Calculated properties

PBEsol gives Mn2AlB2 MAB phase (space group Cmmm) an average volume per atom of 9 Å³/atom. When it is measured, the volume is 9.35 Å³/atom (diffraction).

PBE+D3(BJ) predicts that orthorhombic Zr3SnS8 (space group Imm2, No. 44) (on the lattice of Mo3SnS8) has a mean nearest-neighbour (NN) spacing of 2.511 Å and a mean bond length between the Zr site and its 6 nearest neighbours of 2.511 Å.

PBEsol gives orthorhombic Ti2VMn2Zn3 (space group Amm2, No. 38) (+3% biaxial strain in the (001) plane, other dimensions held) (remark: doubtful) an average DOS within approximately ±0.2 eV of the Fermi level of 0.791 states/eV per atom, a spin polarization ratio near the Fermi energy of 11.18 %, a highest spin magnetic moment among all atomic sites of 2.555 μ_B, a strain energy E_s of 17.67 meV atom⁻¹ and an average in-plane stress (tensile positive) of 6.665 GPa.

PBEsol gives B2Te5 (space group I4/m) an average volume per atom of 25 Å³/atom.

LDA gives monoclinic CoCdSb2S2 (space group Pm, No. 6) (-2% biaxial strain in the (001) plane) a longest Cd–X distance (X = first-shell neighbor) of 2.869 Å and an ε_⊥ (normal to the (001) plane) of 1.667 %.

r2SCAN gives monoclinic InAlAsSb (space group Pm, No. 6) (+0.75% uniaxial strain along [100]) (remark: doubtful: the gap is so narrow that the bands may be crossed or inverted) a computed lowest direct bandgap of 0.069 eV.

PBEsol gives cubic Fe3Ge (space group Pm-3m, No. 221) (-1% uniaxial strain along [110]) a computed band gap of 0.0 eV.

PBE predicts that a sheet of WTe2 has a mean nearest-neighbour (NN) spacing of 2.736 Å, a thickness t measured between outermost atomic centres of 3.625 Å, an a of 3.550 Å and a mean bond length between the Te site and its 3 nearest neighbours of 2.736 Å.

r2SCAN gives a sheet of BiSbSe3 (remark: doubtful) an ionisation energy of 5.9 eV.

PBE predicts that Ge3Si3N8 (space group P-6) (+0.5% biaxial strain in the (0001) plane) has a m_e* of 0.36 m₀.

PET-OMat-S (machine-learned potential) predicts that FeCoPdNi (space group Pmmm) has a bulk modulus K of 180 GPa.

MACE-MPA-0 (machine-learned potential) predicts that orthorhombic BaSrZrPbO6 (space group Pmmm, No. 47) has an average volume per atom of 16 Å³/atom.

PBE predicts that InGa2P3 (space group Imm2) has a ΔH_f of -0.3 eV/atom.

PBEsol gives PtAgCu2 (space group Pmm2) an average DOS within approximately ±0.2 eV of the Fermi level of 0.359 states/eV per atom and an average band velocity magnitude at E_F of 6.655 10⁵ m/s.

PBE+D3(BJ) gives In3GaSe3S (space group P3m1) (+2% biaxial strain in the (0001) plane) (remark: doubtful: the gap is so narrow that the bands may be crossed or inverted) a computed band gap of 0.1 eV.

WC gives SiCO4 (space group Cmmm) a m_e* of 0.48 m₀.